Simulation summary

beta-NaFeO2-type MgSiN2, +2.4% uniaxial strain along [010] by PET-OMat-S (machine-learned potential) -> minimum optical phonon frequency ω_min at the Γ point (imaginary modes negative) 215.5 cm⁻¹
GeSiO4 (space group P63) by SevenNet-0 (machine-learned potential) -> E_form -2.22 eV/atom
Ga6AlSb7 (space group #44), at 1.5 GPa by r2SCAN (remark: doubtful) -> electron effective mass 0.04 mₑ
wurtzite InP by LDA -> average volume per atom 24.6 A^3/atom; vs measured: InP (F-43m): volume = 25.27 Å³/atom (diffraction)